{"compound": "Cs3Cl2Br", "space_group": "Immm, #71", "method": "PBE+D3(BJ)", "remark": "doubtful: it includes the strain energy of another functional's geometry", "formation energy per atom [eV per atom]": -2.08}
{"compound": "CoCu2", "space_group": "P-3m1, #164", "method": "PET-OMat-S (machine-learned potential)", "volume per atom [A^3/atom]": 11.5}
{"compound": "MgRuO3", "space_group": "R-3, #148", "system": "using the MgFeO3 cell parameters", "method": "DFT-PBE", "DOS within ~0.2 eV of E_F [states/eV per atom]": 0.781, "spin polarization near the Fermi level [%]": 9.07, "maximum local spin moment [μ_B]": 0.334}
{"compound": "InAlPAs", "space_group": "Pmm2, #25", "system": "P = 1 GPa", "method": "GW (G0W0@PBE)", "calculated lowest direct bandgap [eV]": 1.514}
{"compound": "Ni8GeSi7", "space_group": "Pm, #6", "method": "DFT-PBEsol", "volume per atom [A^3/atom]": 12.0}
{"compound": "Fe2STe", "system": "sheet", "method": "DFT-PBEsol", "remark": "doubtful: a missing or small moment may come from starting with too little spin, or none", "DOS within ~0.2 eV of E_F [states/eV per atom]": 0.711}
{"compound": "Li2RbBiI6", "space_group": "Fm-3m", "method": "SevenNet-0 (machine-learned potential)", "volume per atom [A^3/atom]": 53.2}
{"compound": "tungsten carbide", "space_group": "P6_3/mmc, #194", "system": "using the HfC cell parameters", "method": "DFT-PBE", "average nearest-neighbor distance [angstrom]": 2.371, "mean distance between the tungsten site and the 6 closest atoms [angstrom]": 2.371}
{"compound": "zirconium nitride", "space_group": "P6_3/mmc, #194", "system": "+3% (0001) biaxial strain, out-of-plane dimension fixed", "method": "DFT (LDA)", "DOS within ~0.2 eV of E_F [states/eV per atom]": 0.251, "strain energy [meV atom⁻¹]": 42.52, "mean biaxial stress (tension positive) [GPa]": 18.51}
{"compound": "SnBiSbTe4", "system": "sheet, +3% biaxial strain in its plane", "method": "DFT-PBEsol", "average nearest-neighbor distance [angstrom]": 3.089, "thickness excluding van der Waals radii [angstrom]": 10.76, "shortest Bi–neighbor distance in the first coordination shell [angstrom]": 3.063, "d_max from Bi to its first coordination shell [angstrom]": 3.259}
{"compound": "Zn2SnGeO6", "space_group": "R3, #146", "system": "-1.6% equibiaxial strain in (0001)", "method": "MACE-MPA-0 (machine-learned potential)", "volume per atom [A^3/atom]": 10.6}
{"compound": "GdPd3Ga2", "space_group": "P6/mmm, #191", "method": "PBE+U", "net spin moment [μB/atom]": 1.22}
{"compound": "La2Ta2O9", "space_group": "C2/m, #12", "method": "HSE03", "calculated band-gap energy [eV]": 0.00}
{"compound": "HfSi", "space_group": "P63/mmc", "method": "DFT (LDA)", "volume per atom [A^3/atom]": 19.1, "experiment": "HfSi (Pnma): volume = 16.97 Å³/atom (diffraction)"}
{"compound": "Ni5AuZn6", "space_group": "Pmmm, #47", "system": "+3% (100) biaxial strain, out-of-plane dimension fixed", "method": "DFT-PBE", "DOS within ~0.4 eV of E_F [states/eV per atom]": 0.417, "strain energy [meV atom⁻¹]": 20.13, "mean biaxial stress (tension positive) [GPa]": 7.656}
{"compound": "β-NaFeO2-type zinc germanium nitride", "method": "DFT (LDA)", "volume per atom [A^3/atom]": 11.1, "experiment": "volume = 11.40 Å³/atom (diffraction)"}